## TiO2 in P3221, (10-11) surface, 3.9 Å film
PBE results
remark: doubtful: it includes the strain energy of another functional's geometry
E_surf: 0.51 J/m2
experiment: TiO2 (rutile, P42/mnm): mean surface energy 2.2 J/m² (surface enthalpy)

## CdZn2SSe2(010) surface in #8, 8.1 Å film
PBE results
calculated direct band gap: 1.750 eV

## LaSbTe in #129
PBE results
lattice parameter along the a axis: 4.424 Å
unit-cell edge length c: 9.642 Å
density ρ: 6.834 g/cc
mean distance to the closest neighbouring atom: 3.214 Å
minimum interatomic distance: 3.128 Å
experiment: a = 4.44 Å

## CdHgZnSe3(11-20) surface in #156, 8.4 Å film
HSE06 results
EA: 4.10 eV

## alpha-tungsten monoboride
r2SCAN results
average DOS within approximately ±0.4 eV of the Fermi level: 0.302 states/eV per atom

## tetragonal CsPb2Br5, cesium-site barium, 1 in 4
PBE results
calculated largest energy gap near the Fermi level: 2.966 eV
calculated highest occupied to lowest unoccupied eigenvalue gap: 0.000 eV
experiment: undoped CsPb2Br5 (tetragonal layered, I4/mcm): optical gap 3.4 eV (single crystal, UV-vis absorption)

## bcc iron(111) surface in #229, 6.4 Å film
optB88-vdW results
WF: 3.87 eV
experiment: work function 4.81 eV (bcc, single crystal, (111) face, photoemission)

## SrZn13 in Fm-3c, Mg substituting for Zn (12-fold site), 1 in 26
PBE results
average DOS within approximately ±0.4 eV of the Fermi level: 0.162 states/eV per atom

## RhCuAl2 in #123
PBE results
K_0: 150 GPa

## beta-silicon nitride(0001) surface in #176, 4.4 Å film
rVV10 results
remark: doubtful: it includes the strain energy of another functional's geometry
E_surf: 3.04 J/m2
experiment: Si3N4 (phase not stated): mean surface energy 1.8 J/m² (powder, clean, not oxidised)

## Cu3Ni in Pm-3m, (111) surface, 6.1 Å film
PBE results
remark: doubtful: it includes the strain energy of another functional's geometry
E_surf: 1.81 J/m2

## Pt2GeCO2 in Pc, (010) surface, 10.8 Å film
PBEsol results
ionization potential (IP): 6.19 eV

## indium (In) in #139
PW91 results
average DOS within approximately ±0.4 eV of the Fermi level: 0.465 states/eV per atom

## cadmium selenide (CdSe), (10-10)-oriented slab, about 15 Å thick, with S for the outermost Se
RPBE results
EA: 4.48 eV

## ZrPtS2Se2 in #6, ultrathin sheet, 1 layer
r²SCAN+D3(BJ) results
calculated electronic band gap: 0.84 eV

## 1T-HfS2 in P-3m1, neutral S interstitial, under -3% of biaxial strain in the (0001) plane, 27-atom cell, Hf-rich
PBE+D3(BJ) results
defect formation enthalpy ΔH_f: 4.59 eV